Na2Si3O7·H2O (P21/c): calculated and measured properties

Volume. Calculations give 12.27 Å³/atom with r2SCAN meta-GGA and 12.02 Å³/atom with r²SCAN+rVV10. Measurements give 12.32 Å³/atom (diffraction).